DFT results

We ran PBE+D4 on ordered Cd0.5Mg0.5S0.5Se0.5 (P3m1, No. 156) (+0.5% strain applied along the [1-100] axis) and found that its computed band gap Eg is 1.2 eV.
We ran DFT (LDA) on open-framework Si (Si24) (biaxially strained by -2.25% in the (001) plane) and found that its minimum optical phonon frequency ω_min at the Γ point (imaginary modes negative) is 14.87 1/cm.
When TaCo6GeSi (P-6, No. 174) (alternating spin-up and spin-down (0001) planes) is calculated with DFT-PBE, the net magnetization is 0.0 μB per atom.
We ran WC on TiSrLiH6 (F-43m, No. 216) and found that its maximum local spin moment is 0.524 Bohr magnetons.
We ran DFT-PBE on V2BiGdO8 (I-4m2, No. 119) and found that its net magnetization is 0.6 μB per atom.
When InScO3 (R32, No. 155) ((0001) in-plane biaxial strain of +3%, no out-of-plane cell relaxation) is calculated with hybrid DFT (HSE06), the computed minimum vertical band gap is 4.258 eV.
When cubic TiSrO3 (-1.5% strain applied along the [111] axis) is calculated with DFT (LDA), the strain-induced change in total energy is 2.589 meV/atom and the σ_uniaxial (tensile > 0) is -4.565 GPa.
When PbLuAsI2 (P-6m2, No. 187) is calculated with DFT (LDA) (remark: doubtful: it includes the strain energy of another functional's geometry), the E_form is -0.5 eV atom⁻¹.
When Ta2Zr (I4/mmm, No. 139) (+3% strain applied along the [001] axis) is calculated with DFT (LDA), the electronic density of states near the Fermi level (within about 0.2 eV) is 1.308 states/eV per atom, the strain-induced change in total energy is 6.505 meV/atom and the σ_uniaxial (tensile > 0) is 3.978 GPa.
When Ge2Si (I-4m2, No. 119) (biaxially strained by -2% in the (110) plane) is calculated with DFT (r2SCAN) (remark: without LO-TO splitting), the maximum zone-center phonon frequency (no LO-TO splitting) is 417 1/cm.
We ran DFT-PBEsol on an atomically thin sheet of SnGe5O3Se3 and found that its mh* (harmonic average over directions) is 0.734 mₑ.
When BiTiSr2O6 (Fm-3m, No. 225) is calculated with SevenNet-0 (machine-learned potential), the E_form is -2.4 eV atom⁻¹.
When AlGaInP3 (Imm2, No. 44) is calculated with PBEsol+D3(BJ) (remark: doubtful: it includes the strain energy of another functional's geometry), the E_form is -0.3 eV atom⁻¹.
When tetragonal TiPbO3 (P4mm, No. 99) is calculated with DFT-PBE (remark: doubtful), the Δn (ne − no) is -0.065.
We ran PET-MAD-S 1.6 (machine-learned potential) on W3Ti2CN4 (P3m1, No. 156) and found that its minimum optical phonon frequency ω_min at the Γ point (imaginary modes negative) is 76.26 1/cm.
When an atomically thin sheet of SnZrSe4 is calculated with HSEsol (remark: doubtful: the step to a band edge, which was taken from another method's bands, may not hold here), the ionization potential is 6.4 eV.
When cristobalite-type BPO4 is calculated with MACE-MPA-0 (machine-learned potential), the volume per atom is 11 Å³/atom. In the lab, it shows a volume of 10.38 Å³/atom (diffraction).
We ran PBE+D3(BJ) on SnZrCl8 (P2, No. 3) and found that its volume per atom is 28 Å³/atom.
We ran optB88-vdW on BiScSe2Te (R3m, No. 160) and found that its CBM effective mass is 0.60 mₑ.
We ran DFT-PBEsol on HfZnP2 (R3m, No. 160) (under 2 GPa pressure) and found that its computed minimum vertical band gap is 1.400 eV.
When FeNa2S2O6 (C2/m, No. 12) is calculated with PBE+U, the maximum local spin moment is 3.760 Bohr magnetons.
We ran AM05 on Ni4Pd4PtFe3 (Pmm2, No. 25) (remark: doubtful: it includes the strain energy of another functional's geometry) and found that its E_form is -0.1 eV atom⁻¹.
When PtRu9 (P-6m2, No. 187) is calculated with PET-MAD-S 1.6 (machine-learned potential), the minimum optical phonon frequency ω_min at the Γ point (imaginary modes negative) is 45.27 1/cm.
We ran PET-OMAD-S (machine-learned potential) on SnGeSi6 (R3m) (remark: without LO-TO splitting) and found that its maximum zone-center phonon frequency (no LO-TO splitting) is 474 1/cm.